Computed values

At the PBEsol level, Al2 C2 Nb3 Zr1 (P3m1, trigonal) (under 3 GPa pressure) shows a volume of 15 Å^3/atom.

At the GFN1-xTB (tight binding) level, Bi8 Te9 (R-3m, rhombohedral) shows a volume of 31 Å^3/atom. When it is measured, the volume is 34.02 Å³/atom (diffraction).

At the PBE level, Ca1 La1 O6 Ti2 (Fm-3m, cubic) (under 4.5 GPa pressure) shows a volume of 12 Å^3/atom.

At the CHGNet 0.3.0 (machine-learned potential) level, Er1 Ni2 Si2 (I4/mmm, tetragonal) (biaxially strained by -1.5% in the (100) plane) shows a volume of 15 Å^3/atom. Measurements on unstrained Er1 Ni2 Si2 (I4/mmm) find a volume of 14.84 Å³/atom (295 K, diffraction).

According to SevenNet-l3i5 (machine-learned potential), Br2 Cu3 O4 Sr2 (I4/mmm, tetragonal) (-1% axial strain in the [001] direction) has a volume of 19 Å^3/atom. As measured, unstrained Br2 Cu3 O4 Sr2 (I4/mmm) has a volume of 18.22 Å³/atom (diffraction).

At the PBEsol level, perovskite-type YRh<sub>3</sub>B (biaxially strained by +4.5% in the (110) plane) shows a volume of 15 Å^3/atom. When unstrained YRh3B (Pm-3m) is measured, the volume is 14.44 Å³/atom (diffraction).

According to PET-OMat-S (machine-learned potential), MgSc (R-3m) has a volume of 24 Å^3/atom.

According to PBE, Mo1 O9 W2 (P4/mmm, tetragonal) has a volume of 14 Å^3/atom.

According to PET-OMAD-S (machine-learned potential), B5 N2 P3 (Imm2, orthorhombic) (biaxially strained by +3% in the (010) plane) has a volume of 10 Å^3/atom.

At the LDA level, Cu2NiSn (Cmcm) shows a volume of 13 Å^3/atom. In the lab, Cu2NiSn (Fm-3m) shows a volume of 13.26 Å³/atom (diffraction).

At the SevenNet-l3i5+D3(BJ) (machine-learned potential) level, C1 O8 Si3 (P3m1, trigonal) shows a volume of 15 Å^3/atom.

At the LDA level, rutile TiO<sub>2</sub> (biaxially strained by -1.5% in the (110) plane) shows a volume of 10 Å^3/atom. Experiment gives unstrained TiO2 (P42/mnm) a volume of 10.38 Å³/atom (diffraction).